Calculations on LuV6Si6 (P6/mmm) with PBE yield a mean atomic volume of 14.5 Å3/atom.
Experimentally, unstrained Li2MnO3 (C2/m) has a volume of 8.32 Å³/atom (diffraction). With PBEsol, we obtain for monoclinic Li<sub>2</sub>MnO<sub>3</sub> (-0.75% uniaxial strain along [100]) (remark: not the ground state) a mean atomic volume of 8.1 Å3/atom.